First-principles data

- CW2 (P-31m), carbon-site fluorine (site 2 of 2), 1 in 9: DFT-PBEsol lattice parameter a 5.250 angstrom, c lattice constant 4.736 angstrom, average distance from the dopant site to its 6 nearest neighbors 2.371 angstrom, relative change in volume per atom 1.635 %
- AlGaNP (P3m1): DFT-PBE lattice parameter a 3.544 angstrom, c lattice constant 5.857 angstrom, density ρ 3.692 g/cm3, average nearest-neighbor distance ⟨dNN⟩ 2.050 angstrom, shortest interatomic distance 1.895 angstrom
- HfSSi (P4/nmm): DFT-PBEsol lattice parameter a 3.511 angstrom, c lattice constant 7.930 angstrom, density ρ 8.106 g/cm3, average nearest-neighbor distance ⟨dNN⟩ 2.584 angstrom, shortest interatomic distance 2.483 angstrom; vs measured: a = 3.52, c = 8 Å (diffraction)
- SSeZn2 (P3m1), zinc-site lithium (next to 3 S and 1 Se), 12.5% Li: DFT-PBE lattice parameter a 3.915 angstrom, c lattice constant 6.536 angstrom, average distance from the dopant site to its 4 nearest neighbors 2.422 angstrom, relative change in volume per atom -0.441 %
- AlGa2In3P6 (P1), indium-site cadmium (site 1 of 2), 1 in 9: DFT-PBEsol lattice parameter a 5.620 angstrom, unit-cell parameter b 6.950 angstrom, c lattice constant 8.024 angstrom, average distance from the dopant site to its 4 nearest neighbors 2.511 angstrom, relative change in volume per atom -0.241 %
- Ge3Si5 (R3m): DFT-PBEsol lattice parameter a 3.908 angstrom, c lattice constant 76.58 angstrom
- ferroelectric NNaO2: DFT-r2SCAN lattice parameter a 3.457 angstrom, unit-cell parameter b 5.384 angstrom, c lattice constant 5.497 angstrom, density ρ 2.240 g/cm3, average nearest-neighbor distance ⟨dNN⟩ 1.556 angstrom, shortest interatomic distance 1.266 angstrom; vs measured: a = 3.642, b = 5.375, c = 5.653 Å (diffraction, on the paper's own axes), density 2.17 g/cm³ (orthorhombic, 273 K)
- CuPt-ordered AlInP2 (R3m): DFT-PBE lattice parameter a 4.049 angstrom, c lattice constant 19.88 angstrom, density ρ 3.597 g/cm3, average nearest-neighbor distance ⟨dNN⟩ 2.428 angstrom, mean separation ⟨d⟩ between indium and its 4 closest neighbors 2.540 angstrom
- MgZn2-type CdCu2, cadmium-site silver, 8.33% Ag: DFT-PBE lattice parameter a 5.044 angstrom, c lattice constant 8.107 angstrom, average distance from the dopant site to its 16 nearest neighbors 2.957 angstrom, relative change in volume per atom -0.522 %
- Ag4CuAl5 (P-6m2), Cd substituting for Ag (site 1 of 2), 8.33% Cd: DFT-PBEsol lattice parameter a 2.906 angstrom, c lattice constant 21.70 angstrom, average distance from the dopant site to its 12 nearest neighbors 2.884 angstrom, relative change in volume per atom 1.101 %
- MoW2 (Cmme): DFT (LDA) lattice parameter a 3.135 angstrom, unit-cell parameter b 4.442 angstrom, c lattice constant 13.26 angstrom, density ρ 16.68 g/cm3, average nearest-neighbor distance ⟨dNN⟩ 2.705 angstrom, shortest interatomic distance 2.692 angstrom
- MoWTe4 (C2/m), Sb substituting for Mo, 1 in 4: rVV10 lattice parameter a 29.99 angstrom, unit-cell parameter b 3.583 angstrom, c lattice constant 6.382 angstrom, average distance from the dopant site to its 6 nearest neighbors 3.018 angstrom, relative change in volume per atom 4.833 %
- C7Nb2Ta5 (C2/m), carbon-site nitrogen (site 2 of 4), 7.14% N: DFT-PBEsol lattice parameter a 9.939 angstrom, unit-cell parameter b 4.443 angstrom, c lattice constant 7.018 angstrom, average distance from the dopant site to its 6 nearest neighbors 2.274 angstrom, relative change in volume per atom -0.173 %
- MgSb2Sn (R3m), magnesium-site copper, 14.3% Cu: DFT-r2SCAN lattice parameter a 4.586 angstrom, c lattice constant 22.41 angstrom, average distance from the dopant site to its 4 nearest neighbors 2.530 angstrom, relative change in volume per atom -2.320 %
- MgO2Zn (Cm), oxygen-site nitrogen (site 5 of 6), 16.7% N: DFT-PBE lattice parameter a 11.88 angstrom, unit-cell parameter b 3.290 angstrom, c lattice constant 7.870 angstrom, average distance from the dopant site to its 4 nearest neighbors 2.033 angstrom, relative change in volume per atom 1.680 %
- Bi2SSe2 (R-3m): PBE+D3(BJ) lattice parameter a 4.092 angstrom, c lattice constant 28.04 angstrom, density ρ 7.448 g/cm3, average nearest-neighbor distance ⟨dNN⟩ 2.876 angstrom, mean interlayer spacing ⟨d⟩ 9.348 angstrom
- C5Si4Sn (I-4m2): DFT-PBEsol lattice parameter a 3.174 angstrom, c lattice constant 22.57 angstrom
- As2MoNb (P-3m1): DFT-r2SCAN lattice parameter a 6.750 angstrom, c lattice constant 6.835 angstrom
- In2NP, (100) thin film, about 8 Å thick (on the ordered crystal's own axes): DFT-PBEsol lattice parameter a 5.332 angstrom, unit-cell parameter b 7.787 angstrom, average nearest-neighbor distance ⟨dNN⟩ 2.211 angstrom, thickness between the outermost atoms 6.708 angstrom
- AlAsGa2P2 (Cm): DFT-PBEsol lattice parameter a 12.94 angstrom, unit-cell parameter b 3.907 angstrom, c lattice constant 5.515 angstrom, density ρ 3.992 g/cm3, average nearest-neighbor distance ⟨dNN⟩ 2.371 angstrom, angle β between the conventional lattice vectors a and c 115.2 degrees
- AlGaO6Zn3 (R3m): DFT-PBEsol lattice parameter a 3.156 angstrom, c lattice constant 41.57 angstrom
- GeHf5N8 (Pm): DFT-PBEsol lattice parameter a 7.975 angstrom, unit-cell parameter b 3.470 angstrom, c lattice constant 8.479 angstrom, angle β between the conventional lattice vectors a and c 116.4 degrees
- S7SeSn3Ti, two-dimensional structure: DFT-PBE lattice parameter a 7.352 angstrom, unit-cell parameter b 12.75 angstrom, thickness between the outermost atoms 3.054 angstrom
- GeSc2Se2Te2 (Pmm2): DFT-PBE lattice parameter a 5.670 angstrom, unit-cell parameter b 5.749 angstrom, c lattice constant 11.54 angstrom, density ρ 5.084 g/cm3, average nearest-neighbor distance ⟨dNN⟩ 2.763 angstrom, mean separation ⟨d⟩ between scandium and its 6 closest neighbors 2.839 angstrom
- Pb2SSe (P4/mmm): DFT-PBEsol lattice parameter a 4.248 angstrom, c lattice constant 6.004 angstrom
- C3Hf2Ta (C2/m): DFT-PBEsol lattice parameter a 14.03 angstrom, unit-cell parameter b 3.217 angstrom, c lattice constant 6.448 angstrom, density ρ 13.46 g/cm3, average nearest-neighbor distance ⟨dNN⟩ 2.251 angstrom, angle β between the conventional lattice vectors a and c 103.4 degrees
- Au2Sc (I4/mmm): DFT-PBEsol lattice parameter a 3.504 angstrom, c lattice constant 8.688 angstrom; vs measured: a = 3.508, c = 8.725 Å (MoSi2 type)
- MnNiO6Ti2 (R3), titanium-site vanadium (site 1 of 2), 1 in 8: DFT-PBEsol (remark: not the ground state) lattice parameter a 5.022 angstrom, c lattice constant 13.87 angstrom, average distance from the dopant site to its 6 nearest neighbors 1.935 angstrom, relative change in volume per atom -0.559 %
- cubic AsGa: DFT-r2SCAN lattice parameter a 5.667 angstrom, density ρ 5.278 g/cm3, average nearest-neighbor distance ⟨dNN⟩ 2.454 angstrom, shortest interatomic distance 2.454 angstrom; vs measured: a = 5.64 Å (zinc-blende), density 5.32 g/cm³ (zincblende, 300 K)
- Al2AsSb (P2), aluminum-site tin (site 2 of 2), 1 in 12: DFT-PBEsol lattice parameter a 5.993 angstrom, unit-cell parameter b 5.978 angstrom, c lattice constant 9.322 angstrom, average distance from the dopant site to its 4 nearest neighbors 2.763 angstrom, relative change in volume per atom 1.929 %
- O9Pb3Ti2Zr (Pmm2), oxygen-site nitrogen (site 2 of 6), 1 in 18: DFT-PBEsol lattice parameter a 3.946 angstrom, unit-cell parameter b 11.90 angstrom, c lattice constant 4.252 angstrom, average distance from the dopant site to its 2 nearest neighbors 2.083 angstrom, relative change in volume per atom -0.052 %
- Na2NiO4Ti (P2/m): DFT-PBE lattice parameter a 5.235 angstrom, unit-cell parameter b 3.041 angstrom, c lattice constant 5.677 angstrom